Compound	Space group	Case	experiment	Functional	Remark	Result
interstitial H in non-crystalline Ga-Zn oxide of metal ratio Ga:Zn = 5:1	-	mean over sites	-	HISS	a learned potential made the glass; leaves out levels buried in the valence band, so may be too shallow	filled Kohn-Sham level of H relative to the conduction band minimum, charge -1 -3.66 eV
[Ga(H₂O)₆]³⁺ + C₃H₆NO₂⁻ ⇌ [Ga(C₃H₇NO₂)(OH)(H₂O)₄]²⁺ + H₂O in water	-	ligand, in any protonation state: β-alaninate	-	ωB97M-V/C-PCM//B3LYP-D4 with no outer waters	the same calculation in ωB97M-V/SMD missed its lab check	log10 of the stability constant at 25 °C 35.2
reaction Al(CH3CH(CH2)CH3)(MeCp)* → Al(MeCp)* + CH3CH(CH2)CH3* on Al/Sc-terminated Al3Sc(111)	-	-	-	rev-vdW-DF2	this method missed its lab check	forward barrier Ea,fwd, referenced to the adsorbed reactant 0.69 eV
amorphous InGaZnO4 (cooled at 270 K/ps)	-	O atom (bonded to 2 Ga and 1 Zn; 3.47 Å from the defect) at an O vacancy (charge 0; the missing O was bonded to 2 In, 1 Ga and 1 Zn; nearest metals Ga at 1.6 Å, In at 1.9 Å, Zn at 2.0 Å, In at 2.3 Å and In at 3.6 Å)	-	r2SCAN	not checked against measurements; a learned potential made the glass; with the core hole its sign may differ	initial-state O 1s core-level binding energy shift relative to the O average in the defect-free film 0.37 eV; defect-induced initial-state shift in the O 1s binding energy of the same atom 0.09 eV
Cu₃Al	Pmmn	0.2 at.% excess Al, with the a axis shorter than b	-	RPBE + dilute-defect thermodynamics	the same calculation in r2SCAN missed its lab check on diffusion in compounds	sum of effective vacancy formation and migration energies for Al vacancy diffusion along b at 300 °C 2.31 eV; sum of effective vacancy formation and migration energies for Cu vacancy diffusion along b at 300 °C 1.53 eV; effective activation energy for diffusion along b via the Cu antisite-vacancy pair at 300 °C (formation + migration) 2.71 eV; effective activation energy for diffusion via Cu interstitials along the b axis at 300 °C (formation + migration) 2.94 eV
polar Pca2₁ phase of Hf₀.₅Zr₀.₅O₂ with 6.25 cat.% Ga and compensating vacancies on 1.56% of O sites	-	clamped to the polar phase's (001) plane at -3% biaxial strain, in its own lowest orientation, one quasi-random Hf15Zr15Ga2O63 cell	-	r2SCAN+rVV10	-	O effective coordination number 3.3; average first-shell bond length of O 2.113 Å
regular O site near the interface between amorphous InGaZnO₄ and amorphous HfO₂ on top of it	-	5.6 Å into the amorphous HfO2 from interface 2, total charge +1, reaction: among the atoms of O-H, a step that breaks O-H and forms Zn-O, Hf-O, Hf-H and O-H	-	r2SCAN	one path at one site in one model; a more direct path may be much lower; only H's modes are counted; not checked against measurements	forward-barrier shift from zero-point motion with hydrogen -0.140 eV; zero-point energy contribution to the forward reaction barrier for deuterium -0.099 eV; zero-point correction to the reverse barrier with hydrogen -0.131 eV; zero-point vibrational energy correction to the reverse activation barrier, deuterium isotope -0.093 eV; ZPE correction to ΔE_rxn with ordinary hydrogen (protium) -0.008 eV; ZPE correction to the reaction energy (D) -0.006 eV
gaseous BrF4	-	name: bromine tetrafluoride	-	B2GP-PLYP-D3(BJ)//ωB97X-D3(BJ)	not checked against measurements	IP_vert 12.34 eV; adiabatic IP 10.90 eV; EA (vertical) 4.04 eV; EA_adiab 5.45 eV; vertical detachment energy of the anion 5.82 eV
4H-SiC	-	Ni at an interstitial site (Niᵢ), in its lowest form at each charge	-	r2SCAN	not checked against measurements	defect relaxation volume in charge state +2 at EF = E_VBM 7.8 Å³; relaxation volume for q = +2, EF at the CBM 8.6 Å³; ∂E^f/∂ε_biax, (001) plane, tensile ε > 0, q = +2, EF = VBM -299 meV/%; strain coefficient of the formation energy for uniaxial stress along [100], tension positive, charge state q = +2, EF = VBM -120 meV/%
oxidative addition reaction RhCl(PF₃) + H₂O → RhH(OH)Cl(PF₃) in the gas phase	-	-	-	ωB97M-V//ωB97X-D3(BJ)	-	Eckart-barrier tunneling enhancement factor at the highest saddle point of the singlet route at 100 °C 2.1; Eckart-barrier tunneling enhancement factor at the highest saddle point of the singlet route at 200 °C 1.6; Eckart-barrier tunneling enhancement factor at the highest saddle point of the singlet route at 300 °C 1.4; Eckart-barrier tunneling enhancement factor at the highest saddle point of the singlet route at 400 °C 1.3
PH₂ adsorbate on NiSi₂(111), Si-terminated	-	-	-	r2SCAN+rVV10//rev-vdW-DF2	the same calculation in rev-vdW-DF2 missed its lab check	formation energy (reference species: PH₃(g), H₂(g)) -0.86 eV
calcium- and germanium-codoped wurtzite AlN, with 12.5% and 12.5% of cation sites occupied, respectively	-	stress-free, one quasi-random Al36Ca6Ge6N48 cell, lowest unconstrained path found for polarization reversal in 48 formula units	-	PBEsol	not checked against measurements	energy barrier for polarization reversal 64.9 meV per formula unit
α-quartz SiO₂	P3₂21	O-site vacancy (V_{O}), charge +1, spin 1/2, about C1 symmetry, nucleus: O with 2 Si at 1.61 to 1.62 Å, 1.62 Å from the atom with the most spin, the 2nd highest in isotropic coupling's size of 3 such	-	DD-PBE0 on HSE06 geometries	this charge is never the stable one	¹⁷O Fermi contact term -87.3 MHz; electron–nuclear dipolar coupling constant T for ¹⁷O (A∥ = A_iso + 2T) -6.95 MHz; nuclear quadrupole coupling constant of ¹⁷O -5.69 MHz; net spin within the atom's Voronoi cell 0.050 electrons
LuPtGe	Pnma	r2SCAN structure, axes b < a < c	-	r2SCAN + Boltzmann transport with a constant mean free path	this method missed its lab check; so anisotropic that a polycrystal's value can lie far from the mean	low-field Hall coefficient R0 for H ∥ a at T = 295 K 3.27 ×10⁻¹⁰ m³/C; ordinary RH (B ∥ b, B → 0, 295 K) 1.11 ×10⁻¹⁰ m³/C; normal Hall coefficient at 295 K in a weak magnetic field parallel to c (negative for n-type conduction) 2.22 ×10⁻¹⁰ m³/C; ordinary Hall effect (OHE) coefficient averaged over orientations at 295 K (weak field, negative for electrons) 2.20 ×10⁻¹⁰ m³/C
gas-phase reaction Al(CH3)3 + B(OH)(OSiH3)2 → Al(OB(OSiH3)2)(CH3)2 + CH4	-	second reactant: a molecular model of boron's hydroxyl; surface modeled: silica	-	PW6B95-D3(BJ)//ωB97X-D3(BJ)	not checked against measurements; the new group bends back onto the metal, which a surface may not allow	enthalpy of reaction at 298 K -166.7 kJ mol⁻¹
wurtzite GaN with Ti on 12.5% of the cation sites and compensating vacancies on 4.17% of the cation sites	-	stress-free, one quasi-random Ga40Ti6N48 cell	-	r2SCAN	not checked against measurements	unit-cell edge length a 3.203 Å; c-axis lattice parameter 5.178 Å
amorphous In-Zn oxide (In:Zn = 1:3)	-	random O atom, defect-free	-	r2SCAN with a full core hole	such values missed their lab check; a learned potential made the glass	O K-edge XANES centroid over 528–548 eV, mean of the 6 sites coordinated to 2 In and 2 Zn, with 1 eV broadening and energies calibrated to the measured ZnO peak 538.45 eV; O K-edge XANES centroid over 528–548 eV, mean of the 3 sites coordinated to 3 In and 1 Zn, with 1 eV broadening and energies calibrated to the measured ZnO peak 538.28 eV; O K-edge XANES centroid over 528–548 eV, mean of the 11 sites coordinated to 1 In and 3 Zn, with 1 eV broadening and energies calibrated to the measured ZnO peak 538.54 eV; mean O K-edge centroid energy for O bonded to 4 Zn (6 sites, 528–548 eV window, 1 eV broadening, calibrated against the experimental ZnO peak) 538.66 eV
Mg at the Σ13 (431)[1̄11] STGB in bcc Mo	-	substituting for Mo 1.7 Å from the boundary plane, one solute atom per 1.01 nm²	-	r2SCAN	this method missed its lab check	E_seg vs. substitutional solute in bulk Mo (E_seg < 0: segregation favored) 0.03 eV
adsorbed Al(N(CH₃)₂)(CH₃)₂ on γ-TiAl(110) with Al termination	-	-	-	optB88-vdW//rev-vdW-DF2	the same calculation in rev-vdW-DF2 missed its lab check; some starts fell apart, so it may be short-lived	adsorption energy ΔE_ads (exothermic negative) -1.76 eV; formation energy relative to Al(s), CH₄(g), NH₃(g) and H₂(g) 0.85 eV
rutile polymorph of TiO₂	-	(001) film strained 25% of the way to the lattice of RhO2, space group P42/mnm	-	HSE06 on r2SCAN+rVV10 geometries	not checked against measurements	calculated bandgap 3.41 eV
the reaction Al(CH3)3Cl* → Al(CH3)2Cl* + CH3* on Cu(111)	-	-	-	rev-vdW-DF2	this method puts whole depositions too far uphill	ΔrE for separately adsorbed species -0.35 eV
boron nitride	F-43m, No. 216	substitutional Zn impurity at the B site, defect charge +1, spin moment 2 μB, concentration 1·10²⁰ cm⁻³, neglecting scattering by free electrons and holes	-	r2SCAN + T-matrix and Boltzmann transport	this method missed its lab check on dopants that give free carriers; the defect's scattering is probably a little low; leaves out scattering by the defect's spin or reorientation; rough, as its spin state depends on the k-points; sensitive to a small gap between the defect's levels	lattice thermal conductivity at 300 K with defect scattering from force-constant changes only 372 W m⁻¹ K⁻¹
Mo₂N	I4₁/amd	-	formation enthalpy = -69.61 kJ/mol (powder, 298 K, combustion calorimetry)	PBEsol on r2SCAN geometries	-	E_form -0.41 eV atom⁻¹
Si₃N₄	-	Si knock-on, β-Si3N4 structure, bonded to 4 N, 182-atom cell at 0 K, kicked along [-0.23 -0.31 0.54 1], 41° from pointing at a bonded neighbour, on a line that passes 0.8 Å from the N atom 3.8 Å ahead, one trajectory after a recoil of 56.3 eV	-	r2SCAN molecular dynamics	-	PKA kinetic energy at t = 3.44 fs 48.98 eV; PKA kinetic energy at t = 5.21 fs 43.43 eV; PKA kinetic energy at t = 7.74 fs 39.81 eV; PKA kinetic energy at t = 11.11 fs 34.13 eV; PKA kinetic energy at t = 16.32 fs 15.92 eV; PKA kinetic energy at t = 25.23 fs 5.12 eV
an isolated pair of neutral Kr and Pd atoms	-	lowest electronic state found, relative to the separate atoms	-	scalar-relativistic ωB97M-V	not checked against measurements	interatomic potential energy U(r) at r = 2.2 Å 0.396 eV; interatomic potential energy U(r) at r = 2.4 Å -0.034 eV
non-crystalline HfO₂ with 6.7 F atoms per square nanometre	-	ligand transfer F* + AlCl(CH3)2 → CH3* + AlFCl(CH3), which hands CH3 to a top Hf atom (originally bonded to 5 F and 1 O), 1.19 nm² cell	-	ωB97M-V//r2SCAN+rVV10	r2SCAN+rVV10 missed its lab check on barriers; one patch of a glass that a learned potential made; the barrier may be largely the molecule's release from another site; the surface is metastable, as it has a lower form	barrier height measured from the adsorbed state 0.86 eV; ETS relative to the separated reactants -1.06 eV; transition-state energy relative to the adsorbed products 0.30 eV; highest overall barrier between any state and a later state, with the desorption step counted 2.23 eV
fluorinated α-Al2O3(0001), with 15.3 bridging F per nm²	-	recoil ejection of AlF from the surface, kick along the outward normal to the group AlF as a whole with ligands that it shared with its neighbours, which has 3 Al-O, 2 Al-F and 1 F-Al bonds to the surface and whose Al lies 0.84 Å below the highest atom, 1.37 nm² cell at 0 K	-	r2SCAN	not checked against measurements	unrelaxed removal energy of neutral AlF (all atoms fixed) 13.89 eV
gas-phase ion-pair formation e⁻ + CH2OMe → CH3OCH⁺ + H⁻ + e⁻	-	parent molecule: methoxymethyl radical	-	ωB97M-V//ωB97X-D3(BJ)	not checked against measurements	0 K thermochemical threshold energy 10.87 eV
TaF₃ adsorbate on TaSi₂(101̄2), Si-terminated	-	-	-	rev-vdW-DF2	some starts fell apart, so it may be short-lived	vibrational zero-point energy change accompanying adsorption 0.03 eV; net atoms-in-molecules (AIM) charge of the adsorbate -0.07 e; adsorption-induced work function change at a coverage of one adsorbate per 1.53 nm² 0.36 eV; maximum harmonic vibrational wavenumber of the adsorbate 619 cm-1
CoSi₂	Fm3̄m	randomly distributed Ge_Si substitutional defects, 2.9 per 100 lattice sites, or 4% of the Si sites	-	r2SCAN on PBEsol geometries	-	Fermi-level DOS per atom 0.30 states/(eV atom)
amorphous indium gallium zinc oxide with an atomic ratio of In:Ga:Zn = 1:2:1	-	In atom (bonded to 5 O at 2.06 to 2.23 Å), defect-free, quenched sample 1	-	LAK on r2SCAN geometries	such values missed their lab check, which had only other elements; a learned potential made the glass	¹¹⁵In quadrupole coupling C_Q (eQV_zz/h) -206 MHz
AlCl₃ on hydroxylated bixbyite In₂O₃(111) with 3.4 bridging OH per nm²	-	coverage 0.56 per nm², reacted: split into AlCl2 (on O) and Cl (on In), 1 Al-Cl bond opened	-	ωB97M-V//r2SCAN+rVV10	not checked against measurements; counts from the monomer, though the vapour can be largely dimers; other products may be lower	reactive chemisorption energy, gas-phase reference (negative = exothermic) -3.81 eV